Formula  Space group  System  Method  Result  experiment
Ni₂SiO₄ spinel  -  -  DFT (LDA)  largest spin moment on one atom 1.535 μB  Ni2SiO4 (Pnma): ordered moment = 2.03 μB (for Ni, 2 K, neutron powder diffraction)
Sn₂SSeTe₂  P3m1, no. 156  I_{Te} defect (site 2 of 2), 1 out of 8  DFT (LDA)  density of states within about 0.4 eV of the Fermi level 0.366 states/eV per atom  -
MoWMn2Co4P4  Pm  -  DFT-PBEsol  density 9.113 g/cm³; mean distance to the nearest neighbour 2.259 Å; lattice constant a 5.794 Å; lattice constant b 3.540 Å; lattice constant c 6.657 Å; β of the conventional cell 90.01 °  -
CoNi₂(0001) surface  P-3m1, no. 164  6.0 Å thick film  DFT-PBEsol  mean distance to the nearest neighbour 2.418 Å; distance between the film's outermost nuclei 3.925 Å; shortest distance between two atoms 2.418 Å  -
delafossite AgAlO₂(11-20) surface  R-3m, no. 166  4.3 Å thick film  HSE06@PBE  ionization potential 6.20 eV  -
Li₂CuO₂(010) surface  Immm, no. 71  5.4 Å thick film  DFT (LDA)  mean distance to the nearest neighbour 1.867 Å; distance between the film's outermost nuclei 3.727 Å; shortest distance between two atoms 1.826 Å  -
MnBi₂Se₂Te₂  R-3m, no. 166  -  PET-OMat-S+D3(BJ) (machine-learned potential)  elastic constant C44 21.44 GPa; Poisson's ratio (Hill average) 0.283  -
Al₅InN₆  P31m, no. 157  -  DFT-PBE  density 4.045 g/cm³; mean distance to the nearest neighbour 1.921 Å; lattice constant a 5.542 Å; lattice constant c 5.150 Å; mean distance from In to its 4 nearest neighbours 2.157 Å; mean distance from Al to its 4 nearest neighbours 1.915 Å  -
In₃GaTeSe₃  P3m1, no. 156  Ge_{In} defect (next to 1 In and 3 Te), 1 out of 12  PBE+D3(BJ)  lattice constant a 4.033 Å; mean distance from the doped site to its 4 nearest neighbours 2.719 Å; change in volume per atom -0.677 %  -
Mo₃C₂P  R32, no. 155  -  DFT-PBEsol  density of states within about 0.4 eV of the Fermi level 0.295 states/eV per atom  -
Ta₂Ga₃(100) surface  P4/m, no. 83  22.1 Å thick film  DFT-PBEsol  surface energy 2.01 J/m²  -
HfCrFe₂  P4/mmm, no. 123  Zr_{Hf} defect, 25% Zr-doped  DFT-PBEsol  density of states within about 0.4 eV of the Fermi level 1.216 states/eV per atom  -